Compound & Symmetry & Case & measured & Theory & Remark & Result \\
\hline
intermetallic TaNbW$_{2}$Co$_{12}$ & Fmm2 & - & - & DFT-r2SCAN & - & magnetic moment per atom 0.76 μ_B/atom \\
intermetallic CaScZnGa (110) surface & F-43m & 4.9 Å thick film & - & DFT (LDA) & doubtful: it includes the strain energy of another functional's geometry & surface energy per unit area 1.02 J/m2 \\
H$_{2}$MnPCO$_{6}$ & C2/m & - & - & PBEsol+U & - & maximum site-projected spin moment 4.702 Bohr magnetons \\
Sr2Pt3Al4Ge & P-4m2 & Pb substituting for Ge, 1 in 4 & - & MS-PBEl & - & density of states within about 0.4 eV of the Fermi energy 0.474 states/eV per atom \\
silver cadmium bismuth oxide (Ag$_{3}$Cd$_{2}$BiO$_{6}$) & C2/m & (010) face, 15.2 Å thick film & - & DFT-r2SCAN & doubtful: the gap is so narrow that the bands may be crossed or inverted & calculated direct gap E$_{g}$,dir 0.118 eV \\
lanthanum rhodium silicide (LaRhSi$_{2}$) & C2/c & Y$_{La}$, 1-in-8 replacement & - & DFT-r2SCAN & - & lattice constant a 4.320 Å; length of lattice vector b 16.91 Å; lattice constant c 4.190 Å; average nearest-neighbor distance at the 15-coordinate dopant site 3.233 Å; atomic volume change ΔΩ/Ω$_{0}$ -1.071 % \\
intermetallic V$_{5}$Mo$_{4}$ (110) surface & I4/mmm & 19.3 Å thick film & - & DFT-r2SCAN & - & density of states within about 0.2 eV of the Fermi energy 0.923 states/eV per atom \\
YRhInGa4 & P4/mmm & neutral Y vacancy, 28-atom cell, from the pure elements & - & r2SCAN+SOC & - & formation enthalpy 2.87 eV \\
WRu5Si4 & P4/mmm & neutral Ru vacancy (8-fold site), 40-atom cell, from the pure elements & - & PET-OMAD-S (machine-learned potential) & - & formation enthalpy 2.28 eV \\
CoNi4Cu3 & P3m1 & Ag substituting for Cu (next to 3 Co and 9 Cu), 16.7% Ag & - & DFT-PBEsol & - & density of states within about 0.4 eV of the Fermi energy 1.132 states/eV per atom; near-E$_{F}$ spin polarization -58.20 %; net μ$_{spin}$ per cell 7.699 Bohr magnetons; maximum site-projected spin moment 1.736 Bohr magnetons \\
intermetallic Ni$_{2}$CuAl$_{2}$ (11-20) surface & P3m1 & 5.9 Å thick film & - & vdW-DF2 & - & WF 4.48 eV \\
intermetallic Sc$_{2}$Pd$_{3}$Al & P-3m1 & - & - & r2SCAN+D3(BJ) & - & density of states within about 0.4 eV of the Fermi energy 0.519 states/eV per atom \\
Hf2NiSi2 & P4/mbm & (100) surface, 12.3 Å film & - & HISS & - & WF 3.64 eV \\
RuLaBa₂O₆ & P1̄ & - & ordered moment 1.96 μB (powder, for Ru, neutron diffraction) & PBE0 & not the ground state & maximum site-projected spin moment 2.199 Bohr magnetons \\
monoclinic IrBaO$_{3}$ & C2/m & Co$_{Ir}$ (site 2 of 4), 1-in-6 replacement & - & DFT-r2SCAN & - & lattice constant a 10.00 Å; length of lattice vector b 5.741 Å; lattice constant c 14.91 Å; average nearest-neighbor distance at the 6-coordinate dopant site 1.921 Å; atomic volume change ΔΩ/Ω$_{0}$ -1.895 % \\
cadmium mercury zinc telluride (CdHgZn$_{2}$Te$_{4}$) & P-4m2 & - & - & PET-OMAD-S (machine-learned potential) & - & Voigt–Reuss–Hill shear modulus 17.19 GPa; Young's modulus (Voigt–Reuss–Hill average) 45.57 GPa; second-order elastic constant C$_{11}$ 70.67 GPa; second-order elastic constant C$_{12}$ 22.15 GPa; second-order elastic constant C$_{13}$ 37.27 GPa; second-order elastic constant C$_{33}$ 58.13 GPa \\
fluorite-type TiH$_{2}$ & - & - & - & DFT-PBEsol & - & density of states within about 0.4 eV of the Fermi energy 0.463 states/eV per atom \\
intermetallic Sc$_{4}$Pd$_{2}$Ag (0001) surface & R-3m & 7.4 Å thick film & - & r2SCAN+rVV10 & - & density of states within about 0.2 eV of the Fermi energy 0.707 states/eV per atom \\
intermetallic Mg$_{4}$IrCu & P4/mmm & neutral C$_{i}$, simulation box of 24 atoms & - & DFT-r2SCAN & - & maximum atomic displacement in the host lattice 0.199 Å \\
Y$_{8}$CSe$_{3}$S$_{4}$ & R-3m & neutral Y$_{i}$, 32-atom supercell, referenced to the pure elements & - & DFT-PBEsol & - & formation enthalpy 4.59 eV \\
intermetallic Mg$_{5}$Pd & P4/mmm & neutral Mg$_{Pd}$, simulation box of 24 atoms & - & vdW-DF-cx & - & density of states within about 0.4 eV of the Fermi energy 0.385 states/eV per atom \\
In2GaNSb2 & P3m1 & (11-20) surface, 10.3 Å film & - & r2SCAN+D3(BJ)+SOC & - & VBM depth below vacuum 4.47 eV \\
intermetallic La$_{2}$Ir & - & (10-10)-oriented film, thickness of about 11 Å, with substitution of the outermost La by Lu & - & TM & - & WF 3.14 eV \\
LaScZn4 & F-43m & Zr substituting for Sc, 1 in 4 & - & DFT-HSE06 & - & density of states within about 0.4 eV of the Fermi energy 0.541 states/eV per atom \\
FeRh5Ga4 & P4/mmm & (110) surface, 4.2 Å film & - & DFT-PBEsol & - & magnetic moment per atom 0.42 μ_B/atom \\
AgAl5 & P3m1 & neutral Al vacancy (site 2 of 10), 48-atom cell, Al-rich & - & MS1 & doubtful: it includes the strain energy of another functional's geometry & formation enthalpy 0.42 eV \\
Zn$_{2}$OS (110) surface & I-42d & 3.5 Å thick film & - & DFT-r2SCAN & - & VBM depth below vacuum 6.45 eV \\
B1 USb (001) surface & - & 18.3 Å thick film & - & DFT (LDA) & - & density of states within about 0.2 eV of the Fermi energy 3.761 states/eV per atom; near-E$_{F}$ spin polarization 84.13 %; maximum site-projected spin moment 2.226 Bohr magnetons \\
zircon-type ScAsO$_{4}$ & I4$_{1}$/amd & - & - & DFT-r2SCAN & - & m$_{e}$* 0.55 m0 \\
intermetallic BaMgPdZn & R3m & In$_{Mg}$, 1-in-8 replacement & - & AM05 & - & density of states within about 0.4 eV of the Fermi energy 0.563 states/eV per atom \\
Hg$_{3}$Cd$_{2}$STe$_{4}$ & Cm & neutral V$_{Hg}$ (site 3 of 3), 30-atom supercell, referenced to the pure elements & - & DFT (LDA) & doubtful: it includes the strain energy of another functional's geometry & formation enthalpy 1.75 eV \\
CaMg5As4 & P-3m1 & (11-20) surface, 8.6 Å film & - & rev-vdW-DF2 & - & calculated band gap 0.82 eV \\